Formula  Space group  experiment  Functional  Remark  Result
monoclinic Ag2BiPuSe4  P2/m, #10  -  DFT-r2SCAN  -  calculated minimum direct band gap 0.34 eV; calculated Eg (with SOC) 0.08 eV
La3Ru4Si12  Cmce  -  DFT-r2SCAN  -  resistivity × MFP, worst axis 59.3 ×10⁻¹⁶ Ω m²
monoclinic Sr5N2S2  C2/m, #12  -  r2SCAN+rVV10  -  CBM effective mass 0.34 m_e
cubic LuBe13  Fm-3c, #226  -  DFT-r2SCAN  -  mean atomic volume 9.2 Å³ per atom
CaMg8Ir4  I4/mmm  -  DFT-r2SCAN  -  electron occupation of the 5d subshell per iridium atom 8.7; occupied Ir 5d band center relative to the Fermi level -2.17 eV
orthorhombic Ag3Au2Zn3  Pmmm, #47  -  DFT-r2SCAN  -  reflectivity (450 nm) 76 %; reflectivity (550 nm) 72 %; reflectivity (633 nm) 80 %; reflectivity (650 nm) 83 %
Ba2InTiS5  Cmc21  -  r2SCAN+rVV10  -  electron effective mass along a 12 m_e
NiWO4  P2/c  ordered moment = 2.25 μB (single crystal, for Ni, single-crystal neutron diffraction)  r2SCAN+U  -  maximum spin moment within an atomic sphere 1.70 μB
triclinic C12H13N5O2  P-1, #2  -  DFT-HSE06  -  calculated minimum direct band gap 2.77 eV; calculated Eg (with SOC) 2.76 eV
tetragonal Rh4Zn3Ga  P4/mmm, #123  -  DFT-r2SCAN  -  E_f -0.57 eV per atom
trigonal RbLiCeBr6  P-31c, #163  -  r2SCAN+rVV10 shifted to the HSE06 gap  -  long-wavelength index of refraction 1.84; optical dielectric constant 3.38; RI at 589 nm 1.96; birefringence in the long-wavelength limit 0.033; birefringence Δn at 589 nm 0.053; energy at which direct absorption first reaches 1 per micrometre 2.83 eV
monoclinic Na2Ag2MnCl6  C2/m, #12  -  r2SCAN+U+rVV10  -  mean atomic volume 22.1 Å³ per atom
hexagonal Hf6Si2B  P-62m, #189  -  DFT-r2SCAN  -  N(EF) with SOC 0.46 per eV per atom; cohesive energy per atom with spin-orbit coupling (SOC) 6.38 eV per atom
tetragonal Y2TiIr3Si4  P-4m2, #115  -  DFT-r2SCAN  -  zz component of the Y electric-field-gradient tensor in its principal axis system 3.16 ×10²¹ V/m²; yttrium electric field gradient (EFG) asymmetry parameter 0.23; zz component of the Ti electric-field-gradient tensor in its principal axis system 1.98 ×10²¹ V/m²; titanium electric field gradient (EFG) asymmetry parameter 0.00; size of the Ti NMR quadrupolar coupling CQ 11.8 MHz; highest ν_NQR(Ti) 2.53 MHz
orthorhombic La2WO6  P212121, #19  -  DFT-r2SCAN  -  zz component of the W electric-field-gradient tensor in its principal axis system 12.1 ×10²¹ V/m²; tungsten electric field gradient (EFG) asymmetry parameter 0.52
Ba2Pt3Sn4Ge  P-4m2  -  DFT-r2SCAN  -  average Bader volume per Ba atom 25.9 Å³; average Bader volume per Pt atom 27.8 Å³; average Bader volume per Sn atom 22.3 Å³; average Bader volume per Ge atom 23.1 Å³
monoclinic La8RuIrPt2  P2/m, #10  -  DFT-r2SCAN  -  zz component of the Ru electric-field-gradient tensor in its principal axis system 7.92 ×10²¹ V/m²; ruthenium electric field gradient (EFG) asymmetry parameter 0.90; size of the Ru NMR quadrupolar coupling CQ 88.1 MHz; highest ν_NQR(Ru) 23.7 MHz
Sr2CaSb2  P-3m1  -  r2SCAN+rVV10  -  energy separation between the two highest valence bands 1.15 eV
La4SnAsS2  P2/m  -  r2SCAN+rVV10  -  E_f -1.89 eV per atom
monoclinic Sm5Ir2O12  C2/m, #12  -  DFT-r2SCAN  4f levels left out  calculated minimum direct band gap 0.27 eV; calculated Eg (with SOC) 0.30 eV
pyrite-type palladium pernitride  Pa-3, #205  -  DFT-r2SCAN  -  electron occupation of the 4d subshell per palladium atom 8.8; occupied Pd 4d band center relative to the Fermi level -2.83 eV; electron occupation of the 2p subshell per nitrogen atom 3.3; occupied N 2p band center relative to the Fermi level -6.67 eV
orthorhombic La3Cu2Zn2Si4  Immm, #71  -  DFT-r2SCAN  -  electron occupation of the 5d subshell per lanthanum atom 2.3; occupied La 5d band center relative to the Fermi level -2.54 eV; electron occupation of the 4f subshell per lanthanum atom 0.2; occupied La 4f band center relative to the Fermi level -1.92 eV; electron occupation of the 3d subshell per copper atom 9.7; occupied Cu 3d band center relative to the Fermi level -3.53 eV
monoclinic Ba5B4O10F2  C2/c, #15  -  DFT-r2SCAN  -  inverse volume compressibility 67.4 GPa
rhombohedral CrIrF6  R-3, #148  -  r2SCAN+U  -  energy above the convex hull 10 meV/atom; mass density 6.29 g/cm3; heat of formation with spin-orbit effects included -2.304 eV per atom